Computed values

## FeCoNi(11-20) slab (P3m1, no. 156), t_film = 3.8 Å
PW91 results
density of states within about 0.2 eV of the Fermi level: 1.312 states/eV per atom
spin polarisation near the Fermi level: -75.05 %
largest spin moment on one atom: 3.026 μB

## SnGeSi (P3m1, no. 156)
r²SCAN results
lattice constant a: 4.171 Å
lattice constant c: 10.24 Å
density: 4.721 g/cm³
mean distance to the nearest neighbour: 2.496 Å
shortest distance between two atoms other than H: 2.389 Å

## CaPd2As2(100) slab (I4/mmm, no. 139), t_film = 4.3 Å
LDA results
remark: doubtful: it includes the strain energy of another functional's geometry
surface energy: 0.91 J/m2

## zirconium(III) chloride (ZrCl3) (P6_3/mcm, no. 193), S-for-Cl substitution (S_Cl), substitution level 1/18
r2SCAN+D3(BJ) results
substitution energy: 0.33 eV

## CsBaI3(100) slab (Pnma, no. 62), t_film = 9.1 Å
PET-OMat-S (machine-learned potential) results
surface energy: 0.08 J/m2

## corundum-type diindium trioxide
HSE06@PBE results
theoretical smallest direct gap: 2.695 eV
expt.: In2O3 (bixbyite, Ia-3): band gap = 2.93 eV

## indium gallium zinc oxide (InGaZnO4) (R3m, no. 160), (11-20) facet, t_film = 5.0 Å
vdW-DF results
remark: doubtful: the cells may differ in a second way, such as a distortion that only some of them made, so their differences needn't come from the stated change
electron affinity: 4.69 eV

## zinc-blende AlAs (F-43m), (110) surface, 8.0 Å film
r2SCAN+D3(BJ) results
ionization energy: 5.65 eV
expt.: AlAs (F-43m): ionisation energy = 6 eV

## ZnAlGaSe4 (I-4)
PBE results
transverse speed of sound in a polycrystal: 2.287 km/s
elastic Debye temperature: 258.3 K

## copper (Cu), neutral interstitial H atom (H_i), vs. pure elements, 27 atoms/cell
PBE results
formation energy: 0.46 eV

## ZrTaC2 (R-3m, no. 166), neutral missing C atom (v_C), vs. pure elements, 28 atoms/cell
SevenNet-0 (machine-learned potential) results
formation energy: 1.27 eV

## CoPtNi (P2/m)
PET-OMat-S (machine-learned potential) results
shear modulus (Hill average): 90.41 GPa
Young's modulus (Hill average): 235.2 GPa
Poisson's ratio (Hill average): 0.301
longitudinal speed of sound in a polycrystal: 4.811 km/s
transverse speed of sound in a polycrystal: 2.567 km/s
elastic Debye temperature: 366.8 K

## manganous sulfide (MnS) (R-3m, no. 166), Cu-for-Mn substitution (Cu_Mn), substitution level 1/14
PBEsol results
remark: doubtful
substitution energy: 0.56 eV

## rocksalt zinc monoxide
PBEsol results
volume: 9.7 Å³/atom
expt.: ZnO (P63mc): volume = 11.90 Å³/atom (298 K, diffraction)

## cubic columbium carbide(001) slab, t_film = 13.4 Å
PBE results
density of states within about 0.2 eV of the Fermi level: 0.339 states/eV per atom

## HgZnSeTe (R3m), neutral Te-on-Se antisite, 28-atom cell
HSE06 results
theoretical widest gap near the Fermi level: 0.825 eV
theoretical gap between filled and empty levels: 0.825 eV